ZnTe, (10-10) film, roughly 11 Å in thickness, outermost Te sites occupied by O by PBE+D3 => ionization potential (IP) 5.16 eV
ordered WGe₀.₅Si₁.₅ (P4mm) by DFT-PBE => lowest ω_opt(Γ) (< 0 if imaginary) 127.5 1/cm
tetragonal Na₃SbS₄ by r²SCAN+D3(BJ) => reciprocal of the direction-averaged inverse hole effective mass 1.051 m0
C15b Laves phase MgCu₄Sn, Ga atom occupying a Sn lattice site, 1/4 substitution by DFT-PBE => energy of substitution 0.20 eV
orthorhombic MnP (Pnma), (001) surface plane, 11.7 Å slab by DFT-PBE => average nearest-neighbour interatomic distance 2.271 angstrom, film thickness t from the outermost nuclear positions 10.95 angstrom, smallest interatomic separation 2.251 angstrom
CdHgS2 (R3m), (11-20) surface, 4.2 Å film by DFT-PBE => conduction band minimum below the vacuum level 4.19 eV
ordered Sn₀.₁Si₀.₄Ge₀.₅ (Cm), neutral vacant Si site (site 1 of 2), supercell size: 30 atoms, reference: pure elements by DFT-r2SCAN (remark: doubtful: it includes the strain energy of another functional's geometry) => defect formation enthalpy ΔHf 2.01 eV
Si₆C₅Ge (P1), B atom occupying a C lattice site (site 3 of 5), 1/10 substitution by PET-OMAD-S (machine-learned potential) => energy of substitution 0.39 eV
ordered W₀.₂Mo₀.₈ (Fmmm), (010) surface plane, 6.6 Å slab by DFT (LDA) => calculated Eg 0.00 eV
NbAl₁₂ (Im3̄), neutral B interstitial, 26-site supercell, μ_Al at the Al-rich limit by DFT-PBE (remark: doubtful: it includes the strain energy of another functional's geometry) => defect formation enthalpy ΔHf 0.53 eV
ZrHfO4 (P21/m), In substituting for Zr, 1 in 4 by DFT-PBE => net spin magnetization integrated over the cell 1 μB, maximum local spin moment 0.524 μB
Al₂O₃ (R3̄), (112̄0) surface plane, 7.2 Å slab by DFT-PBE => calculated Eg 3.65 eV; vs lab value: bulk Al2O3 (phase not stated): band gap = 8.9 eV
δ′-NbN, (101̄0) surface plane, 10.3 Å slab by PET-MAD-S 1.6 (machine-learned potential) => surface energy σ 2.35 J m-2
YAlGe (Cmcm), (100) surface plane, 4.1 Å slab by DFT (LDA) => electron work function 3.79 eV
MgSc2Ga2 (P4/mbm), (100) surface, 3.6 Å film by DFT-PBEsol (remark: doubtful) => density of states within about 0.2 eV of the Fermi energy 1.187 states/eV per atom
baddeleyite (ZrO₂) by DFT-PBEsol => smallest interatomic separation 2.044 angstrom
AgAlSeS (I2₁2₁2₁) by HSE03 (remark: doubtful: it includes the strain energy of another functional's geometry) => ΔH_mix relative to AgAlSe₂ (I4̄2d) and AgAlS₂ (I4̄2d) 5.975 meV per atom
chalcopyrite CdGeAs₂ (I4̄2d), (110) surface plane, 8.4 Å slab by HSEsol => calculated lowest direct band-gap energy E_dir 1.431 eV; vs lab value: bulk CdGeAs2 (I-42d): band gap = 0.53 eV
TiPtTe₄ (C2/m) by PBE+D3(BJ) => density of states within about 0.4 eV of the Fermi energy 0.592 states/eV per atom, Drude ħω_p (rms average over x, y and z) 2.889 eV, direction-averaged ρλ 24.62 10⁻¹⁶ Ω m²
TaTiRu₂ (Pmma) by DFT-PBEsol => calculated Eg 0.00 eV
Ta₂VCN₂ (Amm2) by DFT (LDA) => atomic volume 10.8 Å³ per atom
demicheleite-(Cl) (BiSCl), neutral vacant S site, 24 atoms per supercell by HSE06@PBE => calculated largest energy gap near the Fermi level 2.140 eV, calculated occupied-unoccupied gap 2.140 eV; vs lab value: undoped BiSCl (Pnma): band gap = 1.9 eV (powder)
Al₂InN₃ (Cmc2₁) by PBEsol+D3 => calculated largest energy gap near the Fermi level 2.232 eV, calculated occupied-unoccupied gap 2.232 eV
half-Heusler ScNiSb, neutral vacant Sb site, 48 atoms per supercell by DFT-r2SCAN => mean outward displacement of first-shell atoms from the defect site 0.130 angstrom, displacement d_max of the most displaced host atom 0.130 angstrom